{"formula": "Cs2NiBr5", "sg": "I4mm", "xc": "r2SCAN meta-GGA", "hole mass (harmonic mean over directions) [m_e]": 1.360, "largest spin moment on one atom [μB]": 0.907}
{"formula": "orthorhombic Cs2MgSi", "sg": "Cmcm, no. 63", "xc": "B1WC", "volume [Å³/atom]": 40.3}
{"formula": "trigonal Ba2Bi2Se5", "sg": "P-3m1, no. 164", "case": "As-for-Se substitution (next to 3 Bi), 1 in 20", "xc": "v2-sregTM", "net spin moment of the cell [μB]": 0.987, "largest spin moment on one atom [μB]": 0.271}
{"formula": "trigonal NaSrVF6", "sg": "P312, no. 149", "case": "neutral H in an interstitial position, 27-atom cell", "xc": "r2SCAN meta-GGA", "largest shift of a host atom [Å]": 0.381}
{"formula": "triclinic Hf2Zr6CN7", "sg": "P-1, no. 2", "case": "Nb-for-Zr substitution (site 3 of 3), 1 in 12", "xc": "r2SCAN meta-GGA", "lattice constant a [Å]": 3.233, "lattice constant b [Å]": 7.244, "lattice constant c [Å]": 8.565, "mean distance from the doped site to its 6 nearest neighbours [Å]": 2.312, "change in volume per atom [%]": -0.655}
{"formula": "rhombohedral Rh3In3Ga", "sg": "R-3m, no. 166", "xc": "MACE-MPA-0 (machine-learned potential)", "bulk modulus [GPa]": 116}
{"formula": "cubic La4PoTe3", "sg": "Pm-3m, no. 221", "case": "Bi-for-Po substitution, 1 in 4", "xc": "DFT (PBEsol)", "remark": "doubtful", "substitution energy [eV]": 0.29}
{"formula": "triclinic CsLiCdO2", "sg": "P-1, no. 2", "case": "(010) surface plane, 5.6 Å film", "xc": "HSEsol", "calculated smallest direct gap [eV]": 2.634}
{"formula": "orthorhombic Co2Cu5", "sg": "Immm, no. 71", "xc": "HSE06 hybrid DFT", "net moment [μB/atom]": 0.61}
{"formula": "trigonal HfTa2Cr8Al", "sg": "P3m1, no. 156", "case": "Nb-for-Ta substitution (next to 12 Cr, 3 Hf and 1 Ta), 1 in 6", "xc": "optPBE-vdW", "density of states within about 0.4 eV of the Fermi level [states/eV per atom]": 0.838}
{"formula": "MnP-type nickel monogermanide", "xc": "PET-OMAD-S (machine-learned potential)", "volume [Å³/atom]": 13.1, "observed": "volume = 13.40 Å³/atom (diffraction)"}
{"formula": "monoclinic Sc8PdCu2", "sg": "C2/m, no. 12", "case": "neutral Cu-on-Sc antisite (site 1 of 4), 33-atom cell", "xc": "HSE06 hybrid DFT", "density of states within about 0.4 eV of the Fermi level [states/eV per atom]": 0.554}
{"formula": "Y8NSe3S3", "sg": "R-3m", "case": "neutral S-on-Se antisite, 30-atom cell", "xc": "r2SCAN meta-GGA", "mean outward shift of the defect site's first shell of neighbours [Å]": -0.070, "largest shift of a host atom [Å]": 0.083}
{"formula": "4H-stannic sulfide", "case": "Pb-for-Sn substitution, 1 in 8", "xc": "r2SCAN+rVV10", "lattice constant a [Å]": 3.679, "lattice constant c [Å]": 11.92, "mean distance from the doped site to its 6 nearest neighbours [Å]": 2.650, "change in volume per atom [%]": 0.816}
{"formula": "tetragonal YRh2Ga2", "sg": "P4/nmm, no. 129", "case": "(100) surface plane, 6.3 Å film", "xc": "DFT-LDA", "density of states within about 0.2 eV of the Fermi level [states/eV per atom]": 0.492}
{"formula": "BaRhF6", "sg": "R-3m", "case": "O substituting for F, 1 in 18", "xc": "SevenNet-l3i5 (machine-learned potential)", "substitution energy [eV]": 2.05}
{"formula": "A15 triniobium germanide", "case": "Au-for-Nb substitution, 1 in 24", "xc": "r2SCAN meta-GGA", "substitution energy [eV]": 0.02}
{"formula": "tetragonal Ni2AuZn", "sg": "P4/mmm, no. 123", "case": "neutral Ni vacancy, 32-atom cell, from the pure elements", "xc": "DFT (PBEsol)", "defect formation energy [eV]": 0.83}
{"formula": "tetragonal Ca2Pt3InAl4", "sg": "P-4m2, no. 115", "case": "neutral native Ca interstitial, 30-atom cell, from the pure elements", "xc": "PET-MAD-S 1.6 (machine-learned potential)", "defect formation energy [eV]": 2.31}
{"formula": "tetragonal BaZn2Ga6", "sg": "P4/mmm, no. 123", "xc": "DFT (PBEsol)", "lattice constant a [Å]": 4.758, "lattice constant c [Å]": 7.808}
{"formula": "MoO2Cl2", "sg": "Pmc21", "case": "sheet, 2 layers", "xc": "r2SCAN+rVV10", "calculated band gap [eV]": 2.47}
{"formula": "rhombohedral CaZn", "sg": "R-3m, no. 166", "case": "Al-for-Zn substitution, 1 in 14", "xc": "SevenNet-0 (machine-learned potential)", "substitution energy [eV]": -0.03}
{"formula": "orthorhombic gadolinium nickelate", "case": "(100) surface plane, 10.9 Å film", "xc": "r2SCAN meta-GGA", "density of states within about 0.2 eV of the Fermi level [states/eV per atom]": 0.124, "spin polarisation near the Fermi level [%]": 99.00, "largest spin moment on one atom [μB]": 6.929}
{"formula": "orthorhombic ordered ZrS1.5Se0.5", "sg": "Pmn2_1, no. 31", "case": "freestanding sheet, 1 layer", "xc": "DFT-LDA", "electron affinity [eV]": 5.53}